{"formula": "Be2CdHgS4", "sg": "I-4, #82", "xc": "DFT-PBEsol", "volume per atom [Å³ per atom]": 18.7}
{"formula": "TiRh2Ga", "sg": "P4/mmm, #123", "xc": "AM05", "volume per atom [Å³ per atom]": 13.9}
{"formula": "In2BP3", "sg": "I-4m2, #119", "xc": "LAK", "volume per atom [Å³ per atom]": 21.1}
{"formula": "Mg3CdS3Se", "sg": "Cm, #8", "xc": "r2SCAN+SOC", "volume per atom [Å³ per atom]": 24.2}
{"formula": "GaAlNP", "sg": "Cc, #9", "xc": "TM", "volume per atom [Å³ per atom]": 14.9}
{"formula": "SrPb2F6", "sg": "Immm", "xc": "AM05", "volume per atom [Å³ per atom]": 16.7}
{"formula": "Ba3MgO", "sg": "Pm-3m", "case": "-1% biaxial strain in the (001) plane", "xc": "SCAN", "volume per atom [Å³ per atom]": 34.6}
{"formula": "Mg2LaAg2", "sg": "I4/mmm, #139", "xc": "hybrid DFT (HSE06)", "volume per atom [Å³ per atom]": 24.2}
{"formula": "LuAlSi", "sg": "I4_1md, #109", "xc": "DFT-PBEsol", "volume per atom [Å³ per atom]": 18.8}
{"formula": "ScTaAl4", "sg": "F-43m, #216", "xc": "hybrid DFT (HSE06)", "volume per atom [Å³ per atom]": 16.6}
{"formula": "ceria (CeO2)", "sg": "Fm-3m", "xc": "revTPSS", "volume per atom [Å³ per atom]": 13.4, "measured": "volume 13.20 Å³/atom (diffraction)"}
{"formula": "wurtzite CdSe", "sg": "P63mc", "xc": "WC", "volume per atom [Å³ per atom]": 28.7, "measured": "volume 28.05 Å³/atom (diffraction)"}